DFT results

Task: estimate the WC result for Ag2InGaTe4 (space group I-42m).
Answer: calculated electronic band gap 0.00 eV
Experiment gives AgGa0.5In0.5Te2 (alloy, I-42d) a band gap of 1.16 eV (film, 295 K, optical absorption edge).

Q: What does CAM-B3LYP give for Ba3Mg2CdO6 (space group C2)?
A: The calculated electronic band gap is 7.03 eV.

Task: estimate the HSE06+D3 result for YOBr (space group R-3m) (on the lattice of YOCl).
Answer: calculated electronic band gap 4.94 eV

Task: estimate the DFT-LDA result for BaC2 (space group C2/c).
Answer: calculated electronic band gap 2.08 eV

Task: estimate the r2SCAN+rVV10 result for CuAuCdGeTe4 (space group I-4) (on the lattice of CuAuCdSiTe4).
Answer: calculated electronic band gap 0.00 eV

Task: estimate the hybrid DFT (HSE06) result for KNaAg2C4N4 (space group P2/m).
Answer: calculated electronic band gap 4.53 eV

Q: What does vdW-DF-cx give for AgCd2GaSe4 (space group I-42m)?
A: The calculated electronic band gap is 0.48 eV.
In the lab, AgCd2GaSe4 (Pmn21) shows a band gap of 1.7 eV (293 K, optical absorption edge).

Task: estimate the hybrid DFT (HSE06) result for Si2CN4 (space group Aea2).
Answer: calculated electronic band gap 5.77 eV